[r2SCAN] Rb2F3 in Cmc21: electron density-of-states effective mass = 9.2 m_e, electron effective density of states (Nc) at 300 K = 7e+20 per cm³, energy difference from the first conduction band to the next with the same spin = 0.00 eV, hole eff. mass = 8.1 m_e, DOS effective mass m*_DOS (holes) = 12 m_e, effective valence band density of states (300 K) = 1.1e+21 per cm³
[HSE06] GeP in R3m, rhombohedral: calculated band gap = 0.44 eV [measured: GeP (C2/m): band gap 0.9 eV]
[r2SCAN] Ca2Pt4SnSi3 in P-4m2, 119Sn Mössbauer spectrum: Sn IS vs. CaSnO3 or SnO2 = 1.51 mm/s, quadrupolar splitting for Sn = 1.13 mm/s, main component Vzz of the EFG tensor at Sn = -13.7 ×10²¹ V/m², EFG asymmetry parameter η at the Sn site = 0.00
[r2SCAN] Cd2Y in P6/mmm, hexagonal: plasma frequency = 5.15 eV, Fermi velocity vF (rms) = 6.35 ×10⁵ m/s, ρ·λ = 12.6 ×10⁻¹⁶ Ω m², min. plasma freq. = 4.56 eV, ωp,max = 6.16 eV, ρ0λ along the best axis = 8.70 ×10⁻¹⁶ Ω m²
[r2SCAN] LaScRuSi2 in I-4m2: main component Vzz of the EFG tensor at La = -1.07 ×10²¹ V/m², EFG asymmetry parameter η at the La site = 0.00, magnitude of the La quadrupole coupling constant = 5.35 MHz, highest NQR transition frequency for La = 1.15 MHz, main component Vzz of the EFG tensor at Sc = 1.36 ×10²¹ V/m², EFG asymmetry parameter η at the Sc site = 0.00
[r2SCAN+U] MnLiNaCl4 in Imma, orthorhombic: Bader volume averaged over Na sites = 8.6 Å3, Bader volume averaged over Li sites = 4.0 Å3, Bader volume averaged over Mn sites = 11.6 Å3, Bader volume averaged over Cl sites = 33.0 Å3
[r2SCAN] SmBCO (Cu3SmBa2O7): reflectivity at 450 nm = 20 %, reflectivity at 550 nm = 19 %, reflectivity at 633 nm = 22 %, reflectivity at 650 nm = 24 %
[r2SCAN] ZnPt6Rh in P4/mmm, tetragonal: absolute local spin moment on Rh including SOC = 0.82 μB, absolute local spin moment on Pt including SOC = 0.21 μB, total spin magnetization with SOC = 2.00 μB per formula unit
[r2SCAN] IrRhV2 in Amm2, orthorhombic: real part ε1 of the complex permittivity for 633 nm light = 15, ε2 at 633 nm = 44
[r2SCAN+rVV10] C18H20N4 in P-1, triclinic: E_form = -0.02 eV/atom
[r2SCAN] ordered NaLiSe0.5S0.5 in P4mm, tetragonal: distance between the nearest lithium and sulfur atoms = 2.48 Å, distance between the nearest lithium and selenium atoms = 2.55 Å, distance between the nearest sodium and sulfur atoms = 2.84 Å, distance between the nearest sodium and selenium atoms = 2.89 Å
[r2SCAN] Y5Si4 in Pnma, orthorhombic: saturation magnetisation μ_0M_s = 0.13 T, electron spin polarisation at εF = 8 %
[HSE06] tetragonal tungsten bronze Ta4TiBa3O15 in P4/mbm, tetragonal: calculated minimum vertical gap between the valence and conduction bands = 3.79 eV, calculated SOC-corrected band gap = 3.56 eV, calculated lowest direct energy gap with spin–orbit effects = 3.78 eV
[r2SCAN] PdAsO4·H2O in C2/c: maximum local spin magnetic moment μ_spin within a sphere = 0.56 μB, relative energy of the lowest-lying non-altermagnetic spin structure (lowest altermagnet taken as zero) = -1.5 meV per magnetic atom
[r2SCAN+rVV10] TaCs2Br2Cl4 in I4/mmm, tetragonal: Ta magnetic moment = 0.55 μB
[r2SCAN] InZnYCa in P4mm, tetragonal: L* (CIELAB colour) = 79, a* value = 0.00, colour coordinate b* = -4, CIELAB chroma C* = 4
[r2SCAN+rVV10 shifted to the HSE06 gap] AuHgRbSe2 in P2/c, monoclinic: calculated optical absorption onset relative to Eg = 0.63 eV, direct absorption onset at α = 10 μm⁻¹ = 2.84 eV, direct absorption coefficient at 589 nm = 0.00 per μm, ideal solar cell efficiency η (thickness L = 0.5 μm, direct absorption) = 7.7 %
[r2SCAN] Li5NI2 in Immm, orthorhombic: calculated lowest direct energy gap with spin–orbit effects = 2.96 eV
[r2SCAN+rVV10 shifted to the HSE06 gap] C19H14O4 in P-1, triclinic: long-wavelength refractive index = 1.81, clamped-ion dielectric permittivity ε(∞) = 3.26, index of refraction at 589 nm = 1.86, zero-frequency electronic birefringence Δn(0) = 0.327, birefringence at 589 nm = 0.372, Abbe no. = 18
[r2SCAN+rVV10] C22H13F in P21: electron density-of-states effective mass = 4.2 m_e, electron effective density of states (Nc) at 300 K = 2.2e+20 per cm³, energy difference between the first and second conduction bands = 0.05 eV, hole eff. mass = 7.6 m_e, DOS effective mass m*_DOS (holes) = 9.5 m_e, effective valence band density of states (300 K) = 7.4e+20 per cm³
[r2SCAN] ordered Hf0.5Ti0.5Ta0.5Nb0.5 in P4mm, tetragonal: E_form = 0.06 eV/atom
[r2SCAN+rVV10] C13H12F3NO2 in P21: main component Vzz of the EFG tensor at N = -8.72 ×10²¹ V/m², EFG asymmetry parameter η at the N site = 0.09, magnitude of the N quadrupole coupling constant = 4.31 MHz, highest NQR transition frequency for N = 3.33 MHz
[r2SCAN] Ir2Fe3Y2B4 in Fmmm, orthorhombic: E_form = -0.49 eV/atom
[r2SCAN+rVV10] La4As3F in Cmmm, orthorhombic: ratio of absorption cross-section to particle volume for a small sphere suspended in water at wavelengths of 400 to 700 nm = 10 μm²/μm³, ratio of absorption cross-section to particle volume for a small sphere suspended in water at wavelengths of 700 to 1350 nm = 17 μm²/μm³
[r2SCAN] Mg3Pt12Al in P4/mmm: density of states at the Fermi level = 0.82 per eV per atom
[HSE06] ErDy2Rb3S6 in C2/m, monoclinic (remark: 4f levels left out): calculated minimum vertical gap between the valence and conduction bands = 3.63 eV
[r2SCAN+U] CdNpVO6 in C2/c: absolute local spin moment on Np including SOC = 1.48 μB
[r2SCAN] W2Co3P in P63/mmc: density of states at the Fermi level = 0.79 per eV per atom
[r2SCAN] GaInAg2Sr in Imm2, orthorhombic: plasma frequency = 5.13 eV, Fermi velocity vF (rms) = 7.88 ×10⁵ m/s, ρ·λ = 16.0 ×10⁻¹⁶ Ω m², min. plasma freq. = 4.79 eV, ωp,max = 5.35 eV, ρ0λ along the best axis = 15.2 ×10⁻¹⁶ Ω m²
[r2SCAN] HfBa2OS3 in Immm, orthorhombic: calculated band gap = 2.03 eV
[r2SCAN+U] Mo2FeRbO8 in P-3m1, trigonal: basal-plane hole effective mass = 4.1 m_e
[r2SCAN+rVV10] TaCu3Te2Se2 in Cmm2, orthorhombic: me* = 1.00 m_e